{"compound": "Ni3Zn", "space_group": "Pmmn", "method": "r2SCAN meta-GGA", "unscreened plasma frequency [eV]": 5.11, "r.m.s. Fermi speed [×10⁵ m/s]": 3.41, "resistivity–mean free path product (ρλ) [×10⁻¹⁶ Ω m²]": 9.05, "smallest principal plasma frequency [eV]": 4.66, "Drude plasma energy (maximum over directions) [eV]": 5.51, "ρ_0λ along the best axis [×10⁻¹⁶ Ω m²]": 7.74}
{"compound": "Ba6RhI3Br2", "space_group": "C2/m", "method": "HSE06 hybrid DFT", "largest sphere-integrated Rh moment magnitude [Bohr magnetons]": 0.30, "largest sphere-integrated Ba moment magnitude [Bohr magnetons]": 0.14}
{"compound": "K2PdCl4", "space_group": "P4/mmm", "method": "HSE06 hybrid DFT", "calculated smallest valence-to-conduction band separation at the same k-point [eV]": 3.12, "calculated band-gap energy (incl. SOC) [eV]": 3.05, "lab value": "optical gap 1.83 eV (single crystal, 8 K, optical absorption)"}
{"compound": "10M martensite Ni2MnGa", "space_group": "C2/m", "method": "r2SCAN meta-GGA", "stiffness matrix element C11 [GPa]": 304, "stiffness matrix element C12 [GPa]": 118, "stiffness matrix element C13 [GPa]": 84.9, "stiffness matrix element C22 [GPa]": 225, "stiffness matrix element C23 [GPa]": 147, "stiffness matrix element C33 [GPa]": 283}